DFT-PBEsol predicts that CuCd2ZnO4 [P3m1] (remark: doubtful: the run may have ended in a false, metastable or unconverged electronic or spin state) has a density of states within about 0.2 eV of the Fermi level of 0.524 states/eV per atom and a largest spin moment on one atom of 0.000 μB.

PET-OMat-S (machine-learned potential) gives corundum-type indium sulfide a volume of 22.9 Å³/atom. Experiment gives it a volume of 21.83 Å³/atom (diffraction).

DFT-PBE gives cobalt monoboride [Cmcm, #63] a volume of 7.8 Å³/atom. As measured, CoB (Pnma) has a volume of 7.86 Å³/atom (diffraction).

DFT-HSE06 predicts that BaMnS3 [P63/mmc, #194] (spins alternating (0001) planes) has a calculated band gap of 0.90 eV.

DFT-r2SCAN predicts that Cu2InScO4 [P2/m, #10] (remark: doubtful) has a hole mass (harmonic mean over directions) of 4.084 m_e.

vdW-DF-C09 gives Mo3Co [P4/mmm, #123] a net magnetic moment of 0.39 μB/atom.

DFT-PBE predicts that NiCr2Sn2 [Pnma, #62] has a volume of 17.1 Å³/atom.

PET-OMAD-S+D3(BJ) (machine-learned potential) gives BiSbSeTe2 [R3m] (-0.75% biaxial strain in the (0001) plane) an energy relative to the unstrained cell of 0.575 meV/atom and a mean in-plane stress, positive in tension of -0.421 GPa.

WC predicts that an isolated sheet of TiSSe has a density of states within about 0.2 eV of the Fermi level of 0.264 states/eV per atom.

DFT-PBE gives niobium pentoxide [Pbam, #55] (remark: doubtful: it includes the strain energy of another functional's geometry) an energy relative to the I4/mmm structure of -64.51 meV/atom.

DFT-r2SCAN gives KBiRu2O6 [Imm2] (-3% uniaxial strain along [001]) a density of states within about 0.2 eV of the Fermi level of 0.273 states/eV per atom, a spin polarisation near the Fermi level of -98.99 %, a largest spin moment on one atom of 1.396 μB, an energy relative to the unstrained cell of 5.872 meV/atom and a uniaxial stress, positive in tension of -5.062 GPa.

LAK predicts that Pb5SSe2Te2 [R3m] (+2.4% biaxial strain in the (0001) plane, other dimensions held) has a calculated smallest direct gap of 1.111 eV.

SevenNet-l3i5+D3(BJ) (machine-learned potential) gives yttrium indium oxide [R32, #155] a volume of 13.9 Å³/atom. In experiments on YInO3 (P63cm), the volume is 13.86 Å³/atom (diffraction).

PBE+D3(BJ) gives SnVS3Se [P3m1, #156] (at 6 GPa) a volume of 17.8 Å³/atom.

EAM (force field) gives Co6Ag [P-3m1, #164] a bulk modulus of 163 GPa.

DFT-PBE predicts that ordered Hg0.5Zn0.5Te [P3m1, #156] (P3m1 order with 17% unlike pairs) has a volume of 33.2 Å³/atom.

DFT-PBE gives LaRu3SiSb [P-6m2, #187] (-0.8% uniaxial strain along [1-100]) a calculated band gap of 0.00 eV.

DFT (LDA) predicts that HfTaN2 [P-3m1, #164] has a density of states within about 0.2 eV of the Fermi level of 0.379 states/eV per atom and a mean Fermi velocity of 5.434 10⁵ m/s.

DFT-PBEsol gives a sheet of Ge2PBr (+1% biaxial strain in its plane) an electron affinity of 4.39 eV.

mBJ gives trigonal Te [P3121] (+1.5% biaxial strain in the (0001) plane) a calculated band gap of 0.17 eV. As measured, unstrained Te (hexagonal, P3121) has a band gap of 0.34 eV.

HSE06@PBE gives alpha-MoCl3 [C2/m] (-2.4% biaxial strain in the (001) plane) a calculated band gap of 2.64 eV.

PBEsol+U predicts that LaAgTi2O6 [P4/mmm] (+3.6% biaxial strain in the (001) plane) (remark: doubtful) has a mean electron effective mass of 0.73 m_e.

rVV10 gives TiMoS2Se2 [P3m1] (+4.5% biaxial strain in the (0001) plane, other dimensions held) an energy relative to the unstrained cell of 47.71 meV/atom and a mean in-plane stress, positive in tension of 7.538 GPa.

B3LYP gives Sc2InGaO6 [P-3m1] a calculated band gap of 3.83 eV.